compound, symmetry, system, method, remark, volume [Å³ per atom], measured
CaTi4S8, R-3m, +2% uniaxial strain along [11-20], PET-OMat-S (machine-learned potential), -, 21.5, -
TiNbRu₂, P4/mmm, +2% equibiaxial strain in (001), GGA-PBE, -, 15.6, -
K4Li2AsP, Amm2, +1.5% biaxial strain in the (001) plane, GGA-PBE, -, 30.4, -
AlBN₂, P6̄m2, -, MACE-MPA-0+D3(BJ) (machine-learned potential), -, 11.3, -
NdBO3, Pnma, at 3 GPa, GGA-PBEsol, -, 11.1, NdBO3 (Pnma) at ambient pressure: volume 11.73 Å³/atom (diffraction)
Ni₂Cu₃, C2/m, +2.4% equibiaxial strain in (001), PET-OMat-S (machine-learned potential), -, 11.5, -
Cd₂SeTe, P3m1, +1.5% equibiaxial strain in (0001), bond-order (force field), -, 31.2, -
PbSiCSn, P3m1, -, rev-vdW-DF2, -, 21.5, -
BaVS₃ (barium vanadium trisulfide), P6₃/mmc, -, GGA-PBEsol, -, 20.9, volume 21.97 Å³/atom (diffraction)
CoS (cobaltous sulfide), P6₃/mmc, -, PET-OMat-S (machine-learned potential), doubtful: it relaxed to a cell whose proportions differ from the given one's by over 8%, 15.8, -
W₂MoS₆O₃, Cmmm, -, GGA-PBEsol, -, 22.6, -
rhombohedral elemental antimony, -, +1.2% equibiaxial strain in (0001), PET-OMat-S (machine-learned potential), -, 32.3, unstrained Sb (R-3m): volume 30.20 Å³/atom (diffraction)
InGa₃O₆, R3, -, SevenNet-l3i5 (machine-learned potential), -, 10.8, -
Pd₂Ni₂SiGe₃, Pm, -, GGA-PBEsol, -, 14.2, -
A15 Nb₃Au, -, -, MACE-MPA-0 (machine-learned potential), -, 17.8, volume 17.73 Å³/atom (diffraction)
Cu2GaAlO4, Pc, -, SevenNet-0 (machine-learned potential), -, 11.9, -
BiVS₄, P6̄m2, -, PBE+D3(BJ), -, 20.1, -
cubic potassium cadmium trifluoride, -, -, MACE-MPA-0 (machine-learned potential), -, 18.0, KCdF3 (Pnma): volume 16.13 Å³/atom (diffraction)
tetragonal perovskite LaLiTi₂O₆, -, -, GGA-PBE, -, 11.8, -
hcp elemental manganese, -, -, GGA-PBEsol, -, 10.3, "Mn (I-43m): volume 12.21 Å³/atom (298 K, diffraction)"
Y₂ScInN₄, Pmmm, -, GGA-PBE, -, 13.6, -
LaLuAl₂O₆, I4̄2m, under 6 GPa, SevenNet-0 (machine-learned potential), -, 10.3, -
WTiV2O8, Pm, -, MACE-MPA-0 (machine-learned potential), -, 11.2, -
SnGe3S4, Cm, -, PET-OMAD-S (machine-learned potential), -, 20.7, -